According to r2SCAN, the (11-20) surface of wurtzite CdS (P63mc) (10.3 Å film) has a computed minimum direct band gap of 2.221 eV. In experiments on bulk CdS (P63mc), the band gap is 2.4 eV (bulk).

According to HSE06, rock-salt ScN (Fm-3m) has a computed minimum direct band gap of 2.029 eV. Experimentally, ScN (Fm-3m) has a smallest direct gap of 2.1 eV (rock-salt).

According to HSE06, ZrSe2 (100) (P21/c) (12.8 Å film) has a computed minimum direct band gap of 0.964 eV. When bulk ZrSe2 (P-3m1) is measured, the smallest direct gap is 1.61 eV.

According to AM05, chalcopyrite AgGaS2 (110) (7.9 Å film) has a computed minimum direct band gap of 2.020 eV. Experimentally, bulk AgGaS2 (I-42d) has a band gap of 2.6 eV.